DFT results

We ran HSE06@PBE on a freestanding sheet of MoS2 and found that its computed E_gap is 2.17 eV.

We ran r2SCAN+rVV10 on TiPS3 (R-3) (+2% biaxial strain in the (0001) plane) and found that its electronic density of states near the Fermi level (within about 0.2 eV) is 0.266 states/eV per atom, its spin polarization near E_F is -17.72 % and its maximum spin magnetic moment on a single atom is 0.887 μB.

When TiCoNi2Al2 (Amm2) is calculated with r2SCAN+rVV10, the computed E_gap is 0.00 eV.

We ran PBE+D3(BJ) on W3MoS8 (No. 44) (-1% uniaxial strain along [100]) and found that its hole effective mass m_h* harmonically averaged over directions is 0.675 m_e, its strain energy E_s is 1.392 meV/atom and its uniaxial stress σ (positive in tension) is -2.457 GPa.

When ZrSSe (P3m1) is calculated with PBE (remark: doubtful: it includes the strain energy of another functional's geometry), the formation energy from the elements is -1.44 eV atom⁻¹.

As measured, CsPbI3 (Pnma) has a volume of 47.46 Å³/atom (295 K, diffraction). We ran PBE on alpha-CsPbI3 (No. 221) and found that its average volume per atom is 52.6 Å3/atom.

We ran PBEsol on a sheet of HfSnS4 and found that its lattice constant a is 3.609 Å, its b-axis length is 6.337 Å, its average nearest-neighbour interatomic distance is 2.537 Å and its height difference Δz between the highest and lowest atoms is 2.922 Å.

When HfMn6Ge6 (P6/mmm) is calculated with PBE, the net magnetization is 0.87 μB per atom.